InCsSe (C2/m, monoclinic) by r²SCAN -> static k value 9
NbRh2Hg (Fmmm) by r²SCAN -> average DOS within approximately ±0.4 eV of the Fermi level 0.416 states/eV per atom, highest Gamma-point phonon wavenumber of the calculated cell 212.8 cm⁻¹
SnInAg10 (C2/m, monoclinic), -1.5% biaxial strain in the (001) plane by PET-OMat-S (machine-learned potential) (remark: without LO-TO splitting) -> highest-frequency Γ mode without LO–TO splitting 152 cm⁻¹
AlYO3 (P21/m, monoclinic) by GGA-PBEsol -> lowest zone-center optical phonon frequency (negative if imaginary) 91.22 cm⁻¹, relative permittivity ε_r (electronic contribution, averaged over directions) 3.365, mean long-wavelength refractive index 1.834 [lab value: AlYO3 (Pnma): refractive index 1.938 (at 589 nm); AlYO3 (orthorhombic distorted perovskite (Pbnm), Pnma): electronic permittivity 3.625 (single crystal, along b, 300 K, spectroscopic ellipsometry)]
Pb2HfTiO6 (Imm2) by PBEsol+U -> directionally averaged hole effective mass (harmonic mean) 1.170 m_e
PbB2SiO6 (R-3) by AK13 (remark: doubtful) -> m_e* 1.76 m_e
Ni7Mn (Fm-3m, cubic), -1.5% biaxial strain in the (001) plane by r2SCAN+rVV10 -> average DOS within approximately ±0.2 eV of the Fermi level 0.882 states/eV per atom, spin polarization near the Fermi level -68.26 %, largest atomic spin magnetic moment 3.520 μB, ΔE vs. the undeformed cell 4.231 meV/atom, mean in-plane stress (negative in compression) -4.539 GPa
Pt2HfS6 (R-3, rhombohedral) by r2SCAN+D3(BJ) (remark: without LO-TO splitting) -> highest-frequency Γ mode without LO–TO splitting 344 cm⁻¹